DFT results

CrF2 in P21/c by HSE06+D3 => average volume per atom 13 Å^3/atom [experiment: volume 12.96 Å³/atom (diffraction)]
rhombohedral ReP$_{2}$O$_{7}$ in R$\bar{3}$ by r2SCANh => average volume per atom 14 Å^3/atom
hexagonal Y$_{3}$Mg$_{3}$BeSi$_{2}$ in P$\bar{6}$2m by r2SCAN => average volume per atom 21 Å^3/atom
rhombohedral Ta$_{2}$WMoC$_{3}$ in R3m, spin-restricted by r2SCAN => average volume per atom 12 Å^3/atom
Be3Sc2O3(BO3)2 in R3 by r2SCAN => average volume per atom 9 Å^3/atom
tetragonal CsTi$_{2}$Cl$_{7}$ in I4$_{1}$/amd by r2SCAN+U+rVV10 => average volume per atom 26 Å^3/atom [experiment: CsTi2Cl7 (P2/c): volume 26.16 Å³/atom (diffraction)]
Gd2MoO4N in P-1 by PBE => average volume per atom 14 Å^3/atom
tetragonal Li$_{4}$BaI$_{5}$ in P4/nmm by r2SCAN => average volume per atom 32 Å^3/atom
triclinic TlSbTe$_{2}$ in P$\bar{1}$ by r2SCAN+rVV10 => average volume per atom 34 Å^3/atom [experiment: TlSbTe2 (R-3m): volume 32.93 Å³/atom (diffraction)]
monoclinic CsNiO$_{2}$ in C2/c by r2SCAN+U => average volume per atom 22 Å^3/atom
monoclinic C$_{2}$NCl$_{5}$ in P2$_{1}$/m by r2SCAN+D4 => average volume per atom 23 Å^3/atom
monoclinic K$_{2}$IrBr$_{2}$F$_{4}$ in C2/m by r2SCAN => average volume per atom 22 Å^3/atom
Li2Ca2MgO4 in R-3m by r2SCAN => average volume per atom 11 Å^3/atom
tetragonal Zr$_{3}$Ni$_{4}$Sb$_{2}$As$_{2}$ in I$\bar{4}$2m by r2SCAN => average volume per atom 19 Å^3/atom
tetragonal K$_{2}$PbO$_{2}$F$_{2}$ in I4/mmm by r2SCAN => average volume per atom 17 Å^3/atom
cubic Li$_{3}$La$_{3}$Bi$_{4}$ in I$\bar{4}$3d by r2SCAN => average volume per atom 27 Å^3/atom
triclinic SbAsF$_{8}$ in P1 by rev-vdW-DF2 => average volume per atom 16 Å^3/atom [experiment: SbAsF8 (P21/m): volume 15.48 Å³/atom (diffraction)]
Sr2ZnN2 in I4/mmm by HSE06 => average volume per atom 19 Å^3/atom [experiment: volume 19.24 Å³/atom (diffraction)]
monoclinic Ca$_{3}$MnO$_{4}$ in P2/c by r2SCAN+U => average volume per atom 13 Å^3/atom
monoclinic Cs$_{4}$SnF$_{6}$ in Cm by r2SCAN+rVV10 => average volume per atom 25 Å^3/atom
orthorhombic BaReO$_{4}$Br in Pmn2$_{1}$ by r2SCAN => average volume per atom 20 Å^3/atom
cubic Cs$_{2}$AgReCl$_{6}$ in Fm$\bar{3}$m by r2SCAN => average volume per atom 27 Å^3/atom
monoclinic K$_{2}$TeI$_{6}$ by PBE => average volume per atom 46 Å^3/atom
orthorhombic Na$_{5}$LiSb$_{2}$ in Pmmn by r2SCAN => average volume per atom 27 Å^3/atom